r2SCAN predicts that the (101) surface of Pt4NiAg (P4/mmm) (10.7 Å film) has a net magnetization of 0.30 μB/atom.
RS-DDH predicts that S substituting for O (S_O) in Bi₄Si₃O₁₂ (No. 220) (1 of 24 replaced) has a theoretical widest band gap in the vicinity of the Fermi level of 5.484 eV and a theoretical energy gap between occupied and unoccupied states of 5.484 eV. Experiment gives undoped Bi4Si3O12 (I-43d) an optical gap of 4.35 eV (single crystal, transmission cut-off wavelength).
LDA predicts that TiHfTaSe6 (Cm) (remark: doubtful: it includes the strain energy of another functional's geometry) has a heat of formation of -1.07 eV per atom.
r2SCAN predicts that the (11-20) facet of Sc₂BiSe (No. 160) (t_film = 3.9 Å) has a nearest-neighbor distance averaged over all atoms of 2.668 Å, a film thickness (nucleus to nucleus) of 3.278 Å and a min. internuclear distance of 2.593 Å.
r2SCAN predicts that HfRh₃Ge₂ (No. 194) has a cell length a of 4.243 Å and a cell parameter along the c axis of 11.65 Å.
r2SCAN gives V3MnRe2Co3Pt3 (P-1) (remark: doubtful) a ν_VRH of 0.253, a longitudinal acoustic velocity (polycrystalline average) of 5.184 km s⁻¹, an isotropic aggregate VS of 2.980 km s⁻¹ and a Debye temperature derived from elastic moduli of 415.1 K.
LDA predicts that the (100) facet of KCuFCl₂ (No. 140) (t_film = 3.5 Å) (remark: doubtful: it includes the strain energy of another functional's geometry) has a specific surface energy of 0.36 J/m2.
PET-OMat-S (machine-learned potential) gives a neutral vacancy on the Ir sublattice (V_Ir) (site 1 of 2) in Ir₃Rh₅ (No. 25) (32-atom simulation cell, Rh-rich chemical potentials) a defect formation enthalpy ΔHf of 1.80 eV.
HSE06 gives the (101) facet of Rb₂TeCl₆ (No. 87) (t_film = 11.8 Å) an ionization potential (IP) of 6.70 eV.
vdW-DF-C09 predicts that Cd substituting for Au (site 1 of 3) in Sr2MgAu4In3 (C222) (1 in 12) has a density of states within about 0.4 eV of the Fermi energy of 0.477 states/eV per atom.
PET-OMAD-S (machine-learned potential) predicts that the (010) facet of BiTeS (No. 12) (t_film = 4.3 Å) has a specific surface energy of 0.26 J/m2.
SevenNet-0 (machine-learned potential) gives neutral Ga on the P site (Ga_P) (site 1 of 3) in InGa₆P₃Sb₄ (No. 8) (42-atom supercell, referenced to the pure elements) a defect formation enthalpy ΔHf of 0.98 eV.